Calculated properties

| Formula | Symmetry | System | experiment | Theory | Remark | Result |
|---|---|---|---|---|---|---|
| VMoN$_2$ (10-10) surface | No. 164 | 9.6 Å thick layer | - | LDA | - | work function 4.56 eV |
| potarite (PdHg) | P4/mmm | In substituting for Hg, 1 in 16 | - | r2SCAN | doubtful | substitution energy -0.70 eV |
| C15 TaV$_2$ | No. 227 | neutral vanadium vacancy, supercell of 24 atoms, under vanadium-rich conditions | - | PBE | - | defect formation energy 2.56 eV |
| TaWMo (100) surface | No. 42 | 6.4 Å thick layer | - | r2SCAN | doubtful: it includes the strain energy of another functional's geometry | surface energy 3.80 J/m² |
| diamond-cubic Ge | Fd-3m | (001) surface, 7.1 Å film, hydrogen-capped | - | r2SCAN | - | ionization potential 5.11 eV |
| FeCo$_4$ | No. 12 | - | - | MEAM (force field) | without LO-TO splitting | top optical phonon 299 cm⁻¹ |
| BeTiB | P-6m2 | (11-20) surface, 6.6 Å film | - | LDA | - | density of states within about 0.2 eV of the Fermi level 0.784 states/eV per atom |
| PbSn$_3$O$_8$ (010) surface | No. 65 | 6.8 Å thick layer | - | PBEsol | - | electron affinity 6.99 eV |
| In6As5Sb | P3m1 | - | - | PBEsol | - | calculated gap between filled and empty levels 0.000 eV |
| ordered Al$_{0.75}$Ga$_{0.25}$P$_{0.25}$As$_{0.5}$Sb$_{0.25}$ | No. 8 | - | - | PET-OMat-S (machine-learned potential) | - | bulk modulus 62 GPa |
| R-Nb2O5 | C2/m | - | volume = 14.64 Å³/atom (diffraction) | MACE-MPA-0 (machine-learned potential) | - | volume 14.7 Å³ per atom |
| α-GeSe | Pnma | sheet, 4 layers | - | rev-vdW-DF2 | doubtful | cleavage energy 0.45 J/m² |
| MoReS4 | C2/m | sheet, 2 layers | - | PBE+D3(BJ) | - | work function 4.36 eV |
| gamma-InSe | R3m | P substituting for Se (site 1 of 2), 1 in 14 | - | PBE+D3(BJ) | - | lattice constant a 4.054 Å; lattice constant c 24.43 Å; mean distance from the doped site to its 3 nearest neighbours 2.526 Å; change in volume per atom -1.109 % |
| NbW$_2$Mo$_2$ (010) surface | No. 8 | 9.0 Å thick layer | - | r2SCAN | - | work function 4.61 eV |
| In3N2As | Imm2 | (100) surface, 5.6 Å film | - | LDA | - | calculated smallest direct gap 0.757 eV |